Simulation summary

Crystal  Space group  Theory  Volume [A^3/atom]  measured
D019 trititanium aluminide  -  EAM (force field)  17.2  volume 16.72 Å³/atom (300 K, diffraction)
NaScS2  R-3m  HSE  20.1  -
NiPtLi12  P2/m  PET-OMat-S (machine-learned potential)  15.8  -
Sc8Al3InSe4  R-3m  GGA-PBEsol  20.8  -